Calculated properties

Ga4N2PAs (Pm, monoclinic) / PET-OMat-S (machine-learned potential) / cell volume per atom 16.7 Å^3/atom
ScAlO3 (Cm, monoclinic) / GGA-PBEsol / cell volume per atom 11.1 Å^3/atom; vs expt.: ScAlO3 (Pnma): volume = 9.30 Å³/atom (293 K, diffraction)